Simulation summary

PBE run on Ni3Pt3Fe2 (space group C2/m), (001) in-plane biaxial strain of +1% finished: longest Pt bond length in the first coordination shell = 2.789 Å, out-of-plane strain normal to (001) = -0.777 %
PBE run on ReWS4, 2D sheet finished: WF = 4.33 eV
PBE run on AgIr8La3 (space group R3m), (0001) in-plane biaxial strain of +0.75% finished: calculated VBM–CBM gap = 0.00 eV
PBE run on antifluorite SnMg2 (remark: without LO-TO splitting) finished: maximum zone-center phonon frequency (no LO-TO splitting) = 208 1/cm [measured: highest zone-centre phonon 221 cm⁻¹ (antifluorite, ceramic, 300 K, Raman spectroscopy)]